GGA-PBEsol predicts that Li2BeSiTe4 (space group P1) (+4.5% biaxial strain in the (001) plane) has a mh* (harmonic average over directions) of 0.636 m_0, an energy difference ΔE with respect to the unstrained lattice of 9.443 meV atom⁻¹ and an average in-plane stress (σxx + σyy)/2 (tensile > 0) of 1.250 GPa.
LDA predicts that HgMgSe2 (space group R3m) has a mean atomic volume of 26.6 Å³/atom.
r²SCAN+SOC predicts that rhombohedral Ta4B3P (space group R-3m) has a DOS within ~0.2 eV of EF of 0.208 states/eV per atom.
r²SCAN gives cubic Cu4Al (space group P213) (ε_biax = +2% in the (001) plane) a mass density of 7.531 g/cm3, a mean nearest-neighbour (NN) spacing of 2.447 Å, a shortest Al–neighbor distance in the first coordination shell of 2.367 Å, a distance from aluminum to the furthest atom in its first coordination sphere of 2.703 Å and an ε⊥ (normal to the (001) plane) of -2.418 %.
r²SCAN gives Chevrel-phase NpMo6Se8 (space group R-3) (ε_biax = +1.5% in the (0001) plane) a magnetic moment of 0.26 μ_B/atom.
HSE12s gives Ti2PSb (space group P63/mmc) (+2% uniaxial strain along [11-20], other dimensions held) a DOS within ~0.2 eV of EF of 0.293 states/eV per atom, an energy difference ΔE with respect to the unstrained lattice of 4.340 meV atom⁻¹ and a stress along the uniaxial loading direction (positive for tension) of 3.921 GPa.
HSE predicts that tetragonal Y6In3O2 (space group I4/mmm) (ε_biax = +2.4% in the (001) plane) has a theoretical band gap Eg of 0.00 eV.
revTPSS predicts that tetragonal NbMo7 (space group P4/mmm) has a DOS within ~0.2 eV of EF of 0.539 states/eV per atom.
r²SCAN predicts that monoclinic C14H8O2 (space group P21/c) (at 0.5 GPa) has a CBM effective mass of 2.94 m_0.
GGA-PBEsol predicts that NbInF3 (space group Pm-3m) (remark: doubtful: a missing or small moment may come from starting with too little spin, or none) has a DOS within ~0.4 eV of EF of 1.068 states/eV per atom.
GGA-PBEsol predicts that rhombohedral Zn7Se5Te2 (space group R3m) has a mh* (harmonic average over directions) of 0.276 m_0.
HSE06+D3(BJ) predicts that C6H8O4 (space group P1) (at 4 GPa) has a theoretical band gap Eg of 4.56 eV.
vdW-DF3-opt1 gives orthorhombic ZrSeTe (space group I212121) (remark: doubtful: it relaxed to a cell whose proportions differ from the given one's by over 8%) a mean atomic volume of 34.2 Å³/atom.
r²SCAN predicts that tetragonal Au3Mg4 (space group I4/mmm) has a mass density of 9.103 g/cm3, a mean nearest-neighbour (NN) spacing of 2.791 Å, a cell parameter a of 3.365 Å, a unit-cell parameter c of 22.17 Å and a mean distance d_avg of the 12 nearest atoms from the Mg site of 3.005 Å.
PET-OMat-S (machine-learned potential) predicts that cubic Fe13Sn3 (space group Pm-3m) has a mean atomic volume of 13.2 Å³/atom.
rVV10 predicts that monoclinic C4Cl6Ge2O4Ru (space group P21/c) has a mean atomic volume of 21.4 Å³/atom. Experimentally, it has a volume of 22.58 Å³/atom (diffraction).